Task: estimate the PET-OMat-S (machine-learned potential) result for SrCaTi2O6 (#123) (P = 8 GPa).
Answer: volume per atom 12 A^3/atom

Q: What does LDA give for In2Ga3P5 (R3m) (remark: doubtful: it includes the strain energy of another functional's geometry)?
A: The E_form is -0.3 eV atom⁻¹.

Q: What does AM05 give for a 2D sheet of MoSeTe (under an in-plane biaxial strain of +1.5%) (remark: doubtful)?
A: The ionization energy is 4.9 eV.

Q: What does r²SCAN+D3(BJ) give for SnF4 (I4/mmm)?
A: The volume per atom is 13 A^3/atom.
Experiment gives it a volume of 13.01 Å³/atom (diffraction).

Task: estimate the PBE result for a 2D sheet of Nb2Mo2S5Se3 (under an in-plane biaxial strain of +3%).
Answer: mean distance to the closest neighbouring atom 2.482 angstrom, z_max − z_min of the atomic positions 3.402 angstrom, d_min(Mo–first shell) 2.432 angstrom and longest Mo bond length in the first coordination shell 2.586 angstrom

Task: estimate the vdW-DF-cx result for titanium orthosilicate (#51) ((001) biaxial strain, ε = +2.25%).
Answer: average electron effective mass 1.30 m0

Q: What does PBEsol give for CuMn2BiSe4 (#8)?
A: The volume per atom is 24 A^3/atom.

Task: estimate the r2SCAN result for ZrZn3 (I4/mmm).
Answer: volume per atom 16 A^3/atom